Computed values

| Crystal | Space group | Case | Functional | Remark | Result | experimental value |
|---|---|---|---|---|---|---|
| potassium bismuth sulfide (KBiS2) | P4/mmm, No. 123 | (110)-oriented surface, 8.9-Å-thick slab | GGA-PBE | doubtful: it includes the strain energy of another functional's geometry | surface energy per unit area 0.07 J/m2 | - |
| Li2AuGa intermetallic | F-43m, No. 216 | - | vdW-DF-cx | - | electronic DOS in a window of about ±0.4 eV centered on the Fermi energy 0.307 states/eV per atom | - |
| In2NP | P3m1, No. 156 | neutral N vacancy, 36-atom host supercell, chemical potentials taken from the elemental phases | PET-OMAD-S (machine-learned potential) | - | formation enthalpy 0.51 eV | - |
| ZrTiO4 | P21212 | (010) surface, 7.7 Å film | r2SCAN meta-GGA | doubtful: it includes the strain energy of another functional's geometry | surface energy per unit area 1.41 J/m2 | - |
| CoFe intermetallic | P2/c, No. 13 | - | GGA-PBEsol | - | formation energy from the elements 0.02 eV atom⁻¹ | - |
| niobium tungsten silicide (NbWSi4) | Cmmm, No. 65 | (100)-oriented surface, 4.6-Å-thick slab | vdW-DF-cx | doubtful: it includes the strain energy of another functional's geometry | surface energy per unit area 2.51 J/m2 | - |
| Cu2BiSbS4 | Pmn21 | Pb substituting for Sb, 1 in 4 | GGA-PBEsol | - | computed largest spacing between adjacent energy levels near the Fermi level 0.418 eV; computed HOMO-LUMO energy gap ΔEHL 0.000 eV | - |
| Au2Ag intermetallic | P-3m1, No. 164 | (11-20)-oriented surface, 5.8-Å-thick slab | GGA-PBEsol | - | computed bandgap 0.00 eV | - |
| W3Ge2Si4 | C2/m | - | r2SCAN meta-GGA | doubtful: it includes the strain energy of another functional's geometry | formation energy from the elements -0.14 eV atom⁻¹ | - |
| GeSnPCl | R3m | (11-20) surface, 7.8 Å film | GGA-PBE | - | computed smallest valence-to-conduction band gap at the same k-point 0.553 eV | - |
| magnesium zinc oxide (MgZnO2) | R-3m, No. 166 | neutral Zn vacancy, 28-atom supercell under +2.4% (0001) biaxial strain ({111} of the parent cubic lattice) | LAK | - | total magnetic moment per cell 2 Bohr magnetons; maximum local spin moment 0.168 Bohr magnetons | - |
| gallium aluminum indium oxide (GaAlIn2O6) | R3, No. 146 | - | GGA-PBEsol | - | static εr 13.9 | - |
| MoSSe | P-6m2, No. 187 | neutral Mo-on-Se antisite, 24-atom host supercell | DFT-LDA | - | total magnetic moment per cell 1.931 Bohr magnetons; maximum local spin moment 1.407 Bohr magnetons | - |
| Ge | Ia-3 | (110) surface, 9.7 Å film, hydrogen-capped | PET-MAD-S 1.6 (machine-learned potential) | - | surface energy referenced to the bulk and molecular H2 0.464 J/m2 | - |
| zinc-blende GaP | - | (110)-oriented surface, 11.7-Å-thick slab | r2SCAN meta-GGA | - | electron affinity χ 4.12 eV | electron affinity = 3.74 eV ((110) face, photoemission ionisation energy less the band gap) |
| silver indium gallium telluride (Ag2InGaTe4) | I-4, No. 82 | Ge substitutional on Ga, 1 out of 4 | HSEsol | doubtful | total magnetic moment per cell 1 Bohr magnetons | - |
| TiMoAl6 intermetallic | C2/m, No. 12 | (010)-oriented surface, 9.5-Å-thick slab | GGA-PBE | - | WF 4.35 eV | - |
| TiO2-II | - | (001)-oriented surface, 7.3-Å-thick slab | GGA-PBEsol | - | electron affinity χ 4.48 eV | TiO2 (phase not stated): electron affinity = 4.1 eV (from conduction band minimum versus vacuum) |
| IrAl3 intermetallic | P6_3/mmc, No. 194 | (11-20)-oriented surface, 10.7-Å-thick slab | GGA-PBE | - | surface energy per unit area 1.20 J/m2 | - |
| CsRbCu2Hf2N4 | I-42m, No. 121 | - | GGA-PBE | doubtful: the gap is so narrow that the bands may be inverted | electron effective mass 0.30 mₑ | - |
| vanadium nickel silicide (VNiSi) | F-43m, No. 216 | (110)-oriented surface, 9.6-Å-thick slab | PET-OMat-S (machine-learned potential) | - | surface energy per unit area 2.03 J/m2 | - |
| lutetium aluminum oxide (LuAl3O6) | R3, No. 146 | Ge substitutional on Al (site 1 of 3), 1 out of 12 | PBE+D3(BJ) | doubtful: it includes the strain energy of another functional's geometry | substitution energy E_sub 5.27 eV | - |
| hafnium molybdenum sulfide (HfMoS4) | P-6m2, No. 187 | neutral Mo-on-Hf antisite, 24-atom host supercell | PBE+D3(BJ) | - | average outward displacement of the defect's nearest neighbors -0.091 angstrom; max. displacement of host atoms 0.094 angstrom | - |
| A-type La2O3 | - | F substitutional on O (4-fold site), 1 out of 18 | GGA-PBEsol | - | cell length a 3.911 angstrom; length of lattice vector c 6.050 angstrom; average distance from the dopant site to its 4 nearest neighbors 2.474 angstrom; ΔV_atom/V_atom 0.433 % | - |
| WMo intermetallic | Cmmm, No. 65 | (010)-oriented surface, 8.9-Å-thick slab | GGA-PBE | - | electronic DOS in a window of about ±0.2 eV centered on the Fermi energy 0.778 states/eV per atom | - |
| rock-salt SrO | Fm-3m, No. 225 | neutral Sr vacancy, 32-atom host supercell | GGA-PBEsol | - | average outward displacement of the defect's nearest neighbors 0.195 angstrom; max. displacement of host atoms 0.195 angstrom | - |
| Ga2AlPAs2 | Cm | (010) surface, 5.9 Å film | HSE06@PBE | - | computed smallest valence-to-conduction band gap at the same k-point 1.429 eV | - |
| B1 YN | - | (110)-oriented surface, 8.6-Å-thick slab | r2SCAN meta-GGA | - | electron affinity χ 2.45 eV | - |
| GeSi7 | P-4m2, No. 115 | with -3% equibiaxial strain applied parallel to (001) | PBE0@PBE | - | computed largest spacing between adjacent energy levels near the Fermi level 1.390 eV; computed HOMO-LUMO energy gap ΔEHL 1.390 eV | - |
| Sb2SeTe2 | R-3m, No. 166 | isolated sheet, 3-layer | HSEsol | - | computed bandgap 0.58 eV | bulk Sb2SeTe2 (alloy, R-3m): band gap = 0.38 eV (4.2 K, infrared transmission) |
| tantalum molybdenum selenide (TaMoSe4) | P-6m2, No. 187 | P substitutional on Se (next to 3 Ta), 1 out of 16 | PET-MAD-S 1.6 (machine-learned potential) | doubtful: it includes the strain energy of another functional's geometry | substitution energy E_sub 1.12 eV | - |
| NiGe | R-3m | (11-20) surface, 7.0 Å film | GGA-PBEsol | - | WF 4.68 eV | - |